ZnTe in F-43m, (110) surface, 6.6 Å film by HSE06@PBE => ionization energy 5.75 eV; vs measured: ionisation energy 5.75 eV ((110) face)
In₂GaP₂Sb(112̄0) in P3m1, 8.5 Å film by PBE => ionization energy 4.86 eV
Sb2SSeTe in R3m, sheet, 1 layer by r2SCAN+D4 (remark: doubtful) => ionization energy 5.96 eV
InGaPAs, (11-20) film, about 8 Å thick (on the ordered crystal's own axes) by PBEsol => ionization energy 5.23 eV
InAl₂Se₂S, two-dimensional (2D) nanosheet by PBEsol (remark: doubtful) => ionization energy 5.85 eV
bismuth oxytelluride(101) in I4/mmm, 7.6 Å film by PBEsol => ionization energy 4.13 eV
aluminum monoselenide in C2/m, two-dimensional (2D) nanosheet, 2 layers by HSE06@PBE => ionization energy 5.39 eV
SnGeSe₂(110) in Cmc2₁, 12.5 Å film by HSE06@PBE => ionization energy 5.00 eV
InAlP₂(110) in Pmc2₁, 10.4 Å film by rVV10 => ionization energy 5.52 eV
InS in P63/mmc, sheet, 1 layer by r2SCAN+D3(BJ) => ionization energy 6.63 eV
InAl2SbAs2 in Imm2, (100) surface, 4.2 Å film by r2SCAN => ionization energy 5.36 eV
chalcopyrite magnesium silicon nitride(110) in I4̄2d, 8.1 Å film by PBE+D3(BJ) => ionization energy 5.39 eV
magnesium germanium nitride(112̄0) in P3m1, 6.4 Å film by HSE06@PBE => ionization energy 5.96 eV
lithium gallium selenide(112̄0) in R3m, 8.1 Å film by LDA => ionization energy 5.95 eV
W4Se7S in R3m, sheet, 1 layer by HSE06@PBE (remark: doubtful) => ionization energy 5.19 eV
In4Te2SeS in Pm, sheet, 2 layers by PBEsol+D3(BJ) (remark: doubtful) => ionization energy 5.04 eV